Computed values

hybrid DFT (HSE06) predicts that a substitutional As impurity at the Cu site in stannite-type Cu₂ZnGeSe₄ (1 of 8 replaced) has a calculated widest DOS gap near the Fermi level EF of 0.505 eV and a calculated occupied-unoccupied gap of 0.000 eV. Measurements on undoped Cu2ZnGeSe4 (I-4) find a band gap of 1.38 eV (powder, diffuse reflectance).
hybrid DFT (HSE06) predicts that Cd4Hg3SeTe6 (P1) has a calculated widest DOS gap near the Fermi level EF of 0.623 eV and a calculated occupied-unoccupied gap of 0.623 eV.